DFT results

Compound  Space group  Case  Theory  Remark  Result  measured
tetragonal KNbO2S  No. 99  +4.5% isotropic strain within the (001) plane  GW (G0W0 from PBE)  -  computed smallest direct gap 3.300 eV  -
Mg2SSe  P3m1  -  DFT (PBEsol)  -  V/N 24.3 A^3/atom  -
orthorhombic SrRuO3  No. 74  -1.5% isotropic strain within the (001) plane  CHGNet 0.3.0 (machine-learned potential)  -  strain energy 3.062 meV per atom; average in-plane stress (tensile positive) -2.656 GPa  -
hexagonal Zr3Cu4Si2  No. 189  same cell size and shape as Zr3Cu4Ge2  TPSS  -  mean density of states in a window of roughly ±0.2 eV centred on E_F 0.392 states/eV per atom  -
rhombohedral ordered Zn0.5Cd0.5Se0.25Te0.75  No. 160  -2.4% isotropic strain within the (0001) plane  Stillinger-Weber (force field)  -  strain energy 9.684 meV per atom; average in-plane stress (tensile positive) -2.193 GPa  -
cubic PbTe  No. 225  under an applied pressure of 4 GPa  DFT (r2SCAN)  -  Hill shear modulus 31.29 GPa; Young's modulus (Voigt–Reuss–Hill average) 79.82 GPa; elastic tensor component C11 161.7 GPa; elastic tensor component C12 8.10 GPa; elastic tensor component C44 15.39 GPa  PbTe (Fm-3m) at ambient pressure: shear modulus 22.6 GPa, C12 7.68 GPa (302 K, ultrasonic pulse-echo), C44 13 GPa (302 K, ultrasonic pulse-echo); PbTe (cubic, Fm-3m) at ambient pressure: Young's modulus 56 GPa (polycrystal, 293 K, isotropic average from single-crystal data); PbTe (rock salt, Fm-3m) at ambient pressure: C11 105.3 GPa (300 K)
FeCoPtNi  Pmmm  -  optB88-vdW  -  bulk modulus 213 GPa  -
lonsdaleite Ge  -  -  Tersoff (force field)  -  V/N 22.6 A^3/atom  Ge (Fd-3m): volume 22.64 Å³/atom (298 K, diffraction)
hexagonal LaMn3Si2  No. 191  FM  DFT (PBE)  -  mean density of states in a window of roughly ±0.4 eV centred on E_F 0.876 states/eV per atom; spin polarization near the Fermi level -33.48 %; largest local spin magnetic moment μ_spin 1.896 μB  -
hexagonal Y3Mn8Pb4  No. 186  -  DFT (PBE)  -  net spin moment 1.06 μB per atom  -
tetragonal RuFe2Pt  No. 123  -  DFT (PBE)  not the ground state  enthalpy of formation 0.07 eV atom⁻¹  -
marcasite-type FeSe2  Pnnm  -  DFT (PBE)  doubtful: it includes the strain energy of another functional's geometry  enthalpy of formation -0.32 eV atom⁻¹  formation enthalpy -108.7 kJ/mol (powder, 298.15 K, assessed thermochemical data)
trigonal TaWS2Se2  No. 156  +3% (0001) biaxial strain, out-of-plane dimension fixed  WC  -  mean density of states in a window of roughly ±0.2 eV centred on E_F 0.434 states/eV per atom  -
rhombohedral Al4C3  No. 166  +3% isotropic strain within the (11-20) plane  DFT (PBEsol)  -  frequency of the lowest Γ-point optical mode (negative values denote imaginary frequencies) 165.3 cm^-1; mean electronic dielectric constant ε_∞ 8.413; orientationally averaged refractive index in the long-wavelength limit 2.901  unstrained Al4C3 (hexagonal, R-3m): refractive index 2.7 (at 589 nm)
4H-ZnS  -  -1.5% isotropic strain within the (0001) plane  DFT (PBEsol)  without LO-TO splitting  highest-frequency Γ mode without LO–TO splitting 345 cm^-1  unstrained ZnS (F-43m): highest zone-centre phonon 276.9 cm⁻¹ (inelastic neutron scattering at room temperature)
orthorhombic GaAl2PAs2  No. 44  same cell size and shape as InAl2PAs2  DFT (PBE)  doubtful  mean electronic dielectric constant ε_∞ 10.86; orientationally averaged refractive index in the long-wavelength limit 3.295  -
SnWO5  Pmc21  -  DFT (PBEsol)  -  V/N 13.2 A^3/atom  -
AgI  Fm-3m  -  PBE+D4  -  V/N 27.8 A^3/atom  AgI (P6mm): volume 34.45 Å³/atom (diffraction)
trigonal WSiC2  No. 156  -  PET-OMat-S (machine-learned potential)  -  V/N 11.7 A^3/atom  -
rhombohedral KBiF4  No. 166  -  DFT-LDA  -  elastic tensor component C33 62.61 GPa; elastic tensor component C44 21.89 GPa; VRH Poisson's ratio 0.309; longitudinal wave speed c_L in a polycrystal 4.033 km/s; transverse wave speed c_T in a polycrystalline solid 2.118 km/s; Debye temperature from elastic constants 279.5 K  -
Mn2PBiS6  -  two-dimensional (2D) nanosheet  MACE-MPA-0 (machine-learned potential)  -  enthalpy of formation -0.39 eV atom⁻¹  -
orthorhombic SnAl3  No. 65  -  DFT (PBEsol)  -  Debye temperature from elastic constants 197.2 K  -
rhombohedral Hf4TiCN4  No. 160  -4.5% (0001) biaxial strain, out-of-plane dimension fixed  MACE-MPA-0 (machine-learned potential)  -  strain energy 108.8 meV per atom; average in-plane stress (tensile positive) -38.02 GPa  -
ZrNiGe2  Pmn21  +1.5% biaxial strain in the (001) plane, other dimensions held  DFT (PBE)  -  computed band gap E_g 0.00 eV  -